We ran PBE on ordered Ge0.5Si0.5O2 (P6_3) (P3 order with 100% unlike pairs) and found that its average volume per atom is 17.0 Å³ per atom.

We ran MACE-MPA-0 (machine-learned potential) on Hf2NbTi3C6 (C2/m) (-1.2% biaxial strain in the (001) plane) and found that its average volume per atom is 11.0 Å³ per atom.

We ran LDA on ZrSnSe4 (P2/m) (+3% biaxial strain in the (100) plane) and found that its strain energy per atom is 13.01 meV per atom and its average in-plane stress (tensile positive) is 2.822 GPa.

When cubic CaVO3 (Pm-3m) is calculated with r²SCAN (remark: doubtful), the average volume per atom is 10.8 Å³ per atom.

When RuCu (P-6m2) is calculated with SevenNet-l3i5 (machine-learned potential) (remark: without LO-TO splitting), the highest phonon wavenumber at q = 0 (without LO–TO splitting) is 201 cm-1.

When H2Sb2ZrO6 (P-3m1) is calculated with MACE-MPA-0+D3(BJ) (machine-learned potential) (remark: without LO-TO splitting), the highest phonon wavenumber at q = 0 (without LO–TO splitting) is 1958 cm-1.

We ran LAK on In2Al2P3As (R3m) (-3.6% biaxial strain in the (0001) plane) and found that its theoretical smallest direct gap is 2.194 eV.

We ran PBE on an isolated sheet of BiInS3 and found that its average nearest-neighbour interatomic distance is 2.579 Å, its vertical height h between the lowest and highest atoms is 6.834 Å, its unit-cell edge length a is 3.796 Å, its unit-cell parameter b is 14.70 Å and its mean distance between the indium site and the 3 closest atoms is 2.515 Å.

We ran r2SCAN+D3(BJ) on InGa4AlP6 (R3) (+2% biaxial strain in the (0001) plane) and found that its strain energy per atom is 9.892 meV per atom and its average in-plane stress (tensile positive) is 3.709 GPa.

When Ca3In (Fm-3m) (-0.75% biaxial strain in the (111) plane) is calculated with PBEsol, the DOS within ~0.2 eV of EF is 0.690 states/eV per atom, the average electron speed at the Fermi level is 4.055 10⁵ m/s, the strain energy per atom is 0.747 meV per atom and the average in-plane stress (tensile positive) is -0.544 GPa.

We ran r²SCAN on TlSe-type TlInTe2 and found that its calculated density is 6.994 g/cm³, its average nearest-neighbour interatomic distance is 3.034 Å, its unit-cell edge length a is 8.657 Å, its unit-cell edge length c is 7.279 Å and its mean distance between the tellurium site and the 2 closest atoms is 2.832 Å. Experimentally, it has a = 8.478, c = 7.186 Å (diffraction).

When HfZrTa2Se8 (P2/m) is calculated with rev-vdW-DF2, the theoretical energy gap is 0.00 eV.

When GeSn2S3Se3 (Cm) is calculated with optB88-vdW, the average volume per atom is 24.3 Å³ per atom.

When ZrNb2CrN4 (Cm) is calculated with PBE, the average volume per atom is 10.8 Å³ per atom.

When W2Pt (Fm-3m) is calculated with SevenNet-l3i5 (machine-learned potential) (remark: without LO-TO splitting), the highest phonon wavenumber at q = 0 (without LO–TO splitting) is 131 cm-1.

We ran MACE-MPA-0 (machine-learned potential) on ZrSiO4 (Cmmm) (at 3 GPa) and found that its average volume per atom is 10.4 Å³ per atom. When ZrSiO4 (I41/amd) at ambient pressure is measured, the volume is 10.99 Å³/atom (diffraction).

When YPt5 (P6/mmm) is calculated with PBEsol, the DOS within ~0.2 eV of EF is 0.682 states/eV per atom.

When TaWS3Se (P3m1) is calculated with rev-vdW-DF2, the calculated density is 7.755 g/cm³, the average nearest-neighbour interatomic distance is 2.467 Å, the unit-cell edge length a is 3.279 Å, the unit-cell edge length c is 12.42 Å and the mean distance between the tantalum site and the 6 closest atoms is 2.467 Å.

When CdMg2Sn (F-43m) is calculated with PBEsol, the theoretical energy gap is 0.00 eV.

When 4H-SiC (P63mc) is calculated with GW (G₀W₀@PBEsol), the theoretical smallest direct gap is 4.358 eV. Experiment gives SiC (3C, F-43m) a smallest direct gap of 6.0 eV (298 K).

When Pt2Cu3 (R-3m) is calculated with PBEsol (remark: doubtful: it includes the strain energy of another functional's geometry), the formation energy per atom is -0.02 eV per atom.

When Zr2S3Se (P3m1) is calculated with PBE+D3(BJ), the formation energy per atom is -1.61 eV per atom.

When CeYCo6B4 (P6/mmm) (-1.5% biaxial strain in the (0001) plane) is calculated with PET-OMat-S (machine-learned potential), the strain energy per atom is 4.707 meV per atom and the average in-plane stress (tensile positive) is -4.796 GPa.

We ran MACE-MPA-0 (machine-learned potential) on Ag2CoBi (Fm-3m) and found that its average volume per atom is 19.5 Å³ per atom.